First-principles data

Q: What does r2SCAN+rVV10 give for a sheet of BiAsSe3 (R3m) (1 layer)?
A: The calculated smallest direct gap is 1.374 eV.

Q: What does SCAN give for Ca2O2S2Sn (Pbam, No. 55)?
A: The calculated electronic band gap is 1.21 eV.

Task: estimate the r2SCAN-L result for Al3Cu2Sr (Cmcm, No. 63).
Answer: density of states N(E) averaged over approximately E_F ± 0.4 eV 0.234 states/eV per atom

Task: estimate the rVV10 result for a sheet of MgSn2O3 (Pmm2) (1 layer) (remark: doubtful).
Answer: EA 2.05 eV

Q: What does OFR2 give for Zn substituting for Hg in HgWO4 (C2/c) (1 in 4) (remark: doubtful: it includes the strain energy of another functional's geometry)?
A: The energy of substitution is -1.80 eV.

Q: What does r2SCAN+SOC give for a Va_Cd⁰ center (site 3 of 3) in Cd3Te7Zn4 (P1, No. 1) (42-atom cell, chemical potentials of the pure elements) (remark: doubtful: it includes the strain energy of another functional's geometry)?
A: The defect formation energy is 2.51 eV.

Q: What does AM05 give for orthorhombic PtSi (remark: doubtful: it includes the strain energy of another functional's geometry)?
A: The E_f is -0.75 eV per atom.
Measurements on it find a formation enthalpy of -120 kJ/mol (298.15 K).

Task: estimate the vdW-DF2 result for the HfOZr(11-20) surface (P3m1, No. 156) (4.8-Å-thick slab).
Answer: WF 3.57 eV

Q: What does HSE06 hybrid DFT give for a Cd_Pd center (next to 7 Au, 3 Cu and 2 Pd) in Au2CuPd2 (C2/m, No. 12) (8.33% Cd substitution)?
A: The density of states N(E) averaged over approximately E_F ± 0.4 eV is 0.264 states/eV per atom.

Q: What does DFT-LDA give for Ca substituting for Y in Y2IrAl3 (P63/mmc) (1 in 12)?
A: The density of states N(E) averaged over approximately E_F ± 0.4 eV is 0.563 states/eV per atom.

Q: What does r2SCAN meta-GGA give for Ag4Zn (C2/m, No. 12)?
A: The calculated electronic band gap is 0.00 eV.

Task: estimate the HSE06 hybrid DFT result for Y substituting for Ru in layered perovskite Sr2RuO4 (I4/mmm) (1 in 5).
Answer: energy of substitution -5.80 eV